Calculated properties

[PET-MAD-S 1.6 (machine-learned potential)] TiRu₂Si (Fm3̄m, #225), (110) surface, film thickness 10.5 Å: surface energy σ = 2.74 J/m2
[r2SCAN+SOC] AuSn₃Sb₂ (I4/mmm, #139): density of states within about 0.4 eV of the Fermi energy = 0.433 states/eV per atom
[MS-PBEl] matlockite-type cerium(III) oxychloride: largest atomic spin magnetic moment = 0.917 μB
[PBEsol+DMFT] RhBiSe (P213), (001) surface, 6.3 Å film: largest long-lived d-shell local moment in the paramagnetic state = 0.123 μB, maximum equal-time d-shell moment = 1.216 μB, QP mass enhancement = 1.102
[N12] ScAg2Zn (P4mm), (110) surface, 7.0 Å film: calculated electronic band gap = 0.00 eV
[DFT (LDA)] InSbTe₄ (C2/m, #12), (010) surface, film thickness 4.3 Å: CBM depth below vacuum = 4.04 eV
[DFT (r2SCAN)] CrCoB (Fmmm, #69), (110) surface, film thickness 7.1 Å (remark: doubtful): calculated electronic band gap = 0.00 eV
[rev-vdW-DF2] HfAuAg (P4/nmm), (100) surface, 10.3 Å film: work function Φ = 4.11 eV
[HISS] Y₆AuAg₅ (P2/m, #10): density of states within about 0.4 eV of the Fermi energy = 0.521 states/eV per atom
[OFR2] SnPt₃Se₈ (C2/m, #12), Ga incorporated on the Pt sublattice (Ga_Pt) (site 1 of 2), on 1 of 6 sublattice sites (remark: doubtful: it includes the strain energy of another functional's geometry): substitution energy = 0.20 eV
[DFT (PBEsol)] Nb₄Ni (Fmmm, #69), (010) surface, film thickness 4.3 Å: density of states within about 0.2 eV of the Fermi energy = 1.348 states/eV per atom
[DFT (r2SCAN)] VCr2Mn3 (P4/mmm), (110) surface, 9.9 Å film: density of states within about 0.2 eV of the Fermi energy = 0.957 states/eV per atom
[r2SCAN+rVV10] WMoTe₄ (Cmm2, #35): formation energy = -0.18 eV atom⁻¹
[SCAN] β′-molybdic anhydride, Cu incorporated on the Mo sublattice (Cu_Mo) (site 2 of 2), on 1 of 8 sublattice sites: calculated widest DOS gap near the Fermi level EF = 0.902 eV, calculated HOMO-LUMO gap = 0.902 eV [experiment: undoped MoO3 (Pnma): band gap = 2.8 eV (powder, diffuse reflectance)]
[r2SCAN+SOC] Y₅ZrSb₆ (C2/m, #12), neutral vacancy on the Sb sublattice (V_Sb) (site 2 of 2), calculated in a cell of 36 atoms: density of states within about 0.4 eV of the Fermi energy = 0.334 states/eV per atom
[DFT (r2SCAN)] Zr5TaZn4 (P4/mmm), (110) surface, 9.4 Å film: work function Φ = 4.02 eV
[DFT (r2SCAN)] TiNi₄Al₅ (P4/mmm, #123), (110) surface, film thickness 8.0 Å: avg. NN distance rNN = 2.453 Å, separation of the film's two opposite outermost atomic planes = 6.288 Å, shortest interatomic distance = 2.356 Å
[DFT (PBEsol)] Li₂BaAs₂ (I4/mmm, #139), neutral Li antisite on the As site (Li_As), 45-atom supercell, referenced to the pure elements: formation energy E_f = 1.67 eV
[DFT (r2SCAN)] MgCu₂SiSe₄ (Pmn2₁, #31), Au incorporated on the Si sublattice (Au_Si), on 1 of 4 sublattice sites: cell length a = 7.988 Å, length of lattice vector b = 6.780 Å, c = 6.570 Å, doped-site bond distance d_avg, averaged over the 4 nearest neighbours = 2.541 Å, relative change in mean atomic volume = 1.209 %
[r2SCAN+SOC] TaMo₆ (I4/mmm, #139), (100) surface, film thickness 7.9 Å: work function Φ = 3.92 eV
[HSE12s] LuSn₂, slab model of the (001) surface, thickness ~8 Å, Sc replacing the outermost Lu atoms: calculated electronic band gap = 0.00 eV
[PBEsol+DMFT] WCr₂ (Fd3̄m, #227): largest long-lived d-shell local moment in the paramagnetic state = 0.246 μB, maximum equal-time d-shell moment = 1.940 μB
[DFT (r2SCAN)] M'-gadolinium orthotantalate: formation energy = -3.54 eV atom⁻¹
[hybrid DFT (HSE06)] scheelite-type strontium chromate(VI), (001) surface, film thickness 12.3 Å: calculated electronic band gap = 3.98 eV [experiment: bulk SrCrO4 (P21/c): band gap = 2.44 eV]
[r2SCAN+SOC] MgYAu2Zn2 (P-3m1), Cd substituting for Zn, 1 in 12 (remark: doubtful: it includes the strain energy of another functional's geometry): substitution energy = 0.40 eV
[OFR2] Y₂ScWHf₃N₈ (C2/m, #12) (remark: doubtful: it includes the strain energy of another functional's geometry): ΔH_mix relative to Sc₃WHf₃N₈ (R3̄m) and Y₃WHf₃N₈ (R3̄m) = 14.93 meV per atom
[DFT (PBEsol)] AgAlS2 (P3m1): mean atomic volume = 17.9 Å³/atom [experiment: volume = 18.14 Å³/atom (diffraction)]
[DFT (PBEsol)] NbPtCu₂Ni₂ (Imm2, #44): density of states within about 0.4 eV of the Fermi energy = 0.609 states/eV per atom, ΔH_mix relative to NbPtCu₄ (F4̄3m) and NbPtNi₄ (F4̄3m) = 2.561 meV per atom
[DFT (PBEsol)] CsO₃Br (R3m, #160), (112̄0) surface, film thickness 9.7 Å: CBM depth below vacuum = 2.42 eV
[hybrid DFT (HSE06)] BaSrCrO₄ (P2₁/m, #11), (010) surface, film thickness 14.4 Å: largest atomic spin magnetic moment = 1.613 μB
[hybrid DFT (HSE06)] Sr2CeIrO6 (P21/c), (010) surface, 11.7 Å film: largest atomic spin magnetic moment = 0.506 μB
[DFT (r2SCAN)] Ru₂Co₄NiPtAl₈ (I4/mmm, #139): mean atomic volume = 12.3 Å³/atom